With PBE, we obtain for the yttrium hafnium zirconium oxide Y4HfZrO10 in Amm2 ((100) biaxial strain, ε = +1.5%) a computed lowest direct bandgap of 4.329 eV.

With PBEsol, we obtain for the potassium zinc hydride K3ZnH5 in I4/mcm ((100) biaxial strain, ε = +0.75%) a computed lowest direct bandgap of 3.567 eV.

Calculations on TiSiC2 in P3m1 (+0.5% axial strain in the [0001] direction) with PBEsol yield a computed lowest direct bandgap of 1.038 eV.

Calculations on MgZnSiGeO6 in R3 ((0001) biaxial strain, ε = +3%) with HSE06 yield a computed lowest direct bandgap of 4.723 eV.

Calculations on monoclinic K2SnCl6 with HSE06@PBE yield a computed lowest direct bandgap of 4.223 eV.

With GW (G0W0@PBE), we obtain for ScInN2 in R-3m a computed lowest direct bandgap of 3.339 eV.

With HSE06@PBE, we obtain for the hafnium oxide HfO2 in Pca21 (+0.5% axial strain in the [100] direction) a computed lowest direct bandgap of 6.513 eV. As measured, unstrained HfO2 (phase not stated) has a smallest direct gap of 5.9 eV.

With PBEsol, we obtain for Cs2HfCl6 in Fm-3m a computed lowest direct bandgap of 4.104 eV. Measurements on it find an optical gap of 5.6 eV (powder, photoluminescence excitation maximum of the intrinsic 375 nm emission).

With r2SCAN, we obtain for delta-Ga2O3 a computed lowest direct bandgap of 3.286 eV. In the lab, Ga2O3 (β, monoclinic, C2/m) shows a smallest direct gap of 4.76 eV.

With PW91, we obtain for Pb2TeSeO6 in Pm (with the lattice vectors of Ba2TeSeO6) a computed lowest direct bandgap of 2.575 eV.

With rSCAN, we obtain for CsCl-type RbBr a computed lowest direct bandgap of 4.932 eV. When RbBr (rock salt, Fm-3m) is measured, the band gap is 7.2 eV (mostly low-temperature values).

With HSE06@PBE, we obtain for the gallium aluminum arsenide GaAl3As4 in Cm a computed lowest direct bandgap of 2.138 eV. In experiments on Ga0.25Al0.75As (alloy, F-43m), the smallest direct gap is 2.42 eV (300 K, Schottky barrier photoresponse).

Calculations on In3BN4 in P3m1 with PBEsol (remark: doubtful: the gap is so narrow that the bands may be crossed or inverted) yield a computed lowest direct bandgap of 0.135 eV.

Calculations on the hafnium titanium sulfide HfTi3S8 in Cm with GFN1-xTB (tight binding) (remark: doubtful: it relaxed to a cell whose proportions differ from the given one's by over 8%) yield a computed lowest direct bandgap of 0.576 eV.

With HSE06@PBE, we obtain for KLaZr2O6 in Pmm2 (at 6 GPa) a computed lowest direct bandgap of 5.343 eV.

Calculations on wurtzite AlSb ((0001) biaxial strain, ε = -0.75%) with r2SCAN+D3(BJ) yield a computed lowest direct bandgap of 1.529 eV. Experimentally, unstrained AlSb (F-43m) has a smallest direct gap of 2.39 eV (extrapolated to 0 K).

Calculations on CdZnSeTe in R3m with LDA yield a computed lowest direct bandgap of 0.615 eV.

With PBE0@PBE, we obtain for S in P3121 a computed lowest direct bandgap of 3.866 eV.

Calculations on As2Sb2SeTe5 in Pm ((001) biaxial strain, ε = +1%) with HSE06@PBE (remark: doubtful: the step to a band edge, which was taken from another method's bands, may not hold here) yield a computed lowest direct bandgap of 0.306 eV.

With r2SCAN+rVV10, we obtain for InGa3Sb4 in Amm2 (at 4 GPa) a computed lowest direct bandgap of 0.305 eV. In the lab, Ga0.75In0.25Sb (alloy, F-43m) at ambient pressure shows a band gap of 0.5 eV (polycrystal, 300 K, electrical and optical).

With HSEsol, we obtain for NaHHf2O5 in Cm a computed lowest direct bandgap of 4.333 eV.

Calculations on MgCd4SSe4 in Imm2 with PBE+D3(BJ) (remark: doubtful: the cell isn't fully relaxed) yield a computed lowest direct bandgap of 0.878 eV.

With PBE+D3(BJ), we obtain for BiSbAs2O10 in P-1 a computed lowest direct bandgap of 1.146 eV.

Calculations on Si with r2SCAN yield a computed lowest direct bandgap of 2.746 eV. Experiment gives it a smallest direct gap of 3.4 eV (diamond, approximate).